Computed values

formula & symmetry & case & expt. & functional & remark & result \\
\hline
MoS2 & - & sheet, +1.5% uniaxial strain along a shortest lattice vector & - & REBO (force field) & without LO-TO splitting & highest Γ-point phonon frequency 501 1/cm \\
CsBiF$_4$ & R$\bar{3}$m & - & - & DFT-PBEsol & - & volume per atom 19.5 Å³/atom \\
α-Ti & - & - & volume 17.66 Å³/atom (diffraction) & GFN1-xTB (tight binding) & - & volume per atom 18.2 Å³/atom \\
Ge$_5$Si & Imm2 & -0.75% biaxial strain parallel to (001) & - & DFT-r2SCAN & doubtful & average electron effective mass 0.13 mₑ \\
HTaO$_3$ & R$\bar{3}$ & - & - & SevenNet-l3i5 (machine-learned potential) & - & volume per atom 11.6 Å³/atom \\
bcc Ca & - & - & - & DFT-PBE & - & DOS within ~0.2 eV of E$_F$ 1.551 states/eV per atom; ⟨ρλ⟩ (orientational average) 14.61 10⁻¹⁶ Ω m² \\
VW & Cmmm & +1% biaxial strain parallel to (001) & - & DFT-r2SCAN & - & D(E$_F$) 0.901 states/eV per atom; avg. Fermi velocity v$_F$ 4.938 10⁵ m/s \\
cubic perovskite SrNbO$_3$ & Pm$\bar{3}$m & -0.75% biaxial strain parallel to (110) & - & PET-OMat-S (machine-learned potential) & - & total energy per atom referenced to zero strain 1.301 meV atom⁻¹; average in-plane stress (tensile positive) -2.017 GPa \\
TiNbCo$_4$ & F$\bar{4}$3m & - & - & rSCAN & - & calculated bandgap energy 0.00 eV \\
TaNbSeSTe2 & P3m1 & at 4 GPa & - & r2SCAN+D3(BJ) & - & volume change -7.368 % \\
rutile HfO2 & P42/mnm & -3% uniaxial strain along [100], other dimensions held & unstrained HfO2 (phase not stated): smallest direct gap 5.9 eV & WC & - & calculated lowest direct bandgap 3.975 eV \\
HfNiGe$_2$Si$_2$ & F222 & - & - & DFT-PBE & - & ΔE$_f$ -0.07 eV atom⁻¹ \\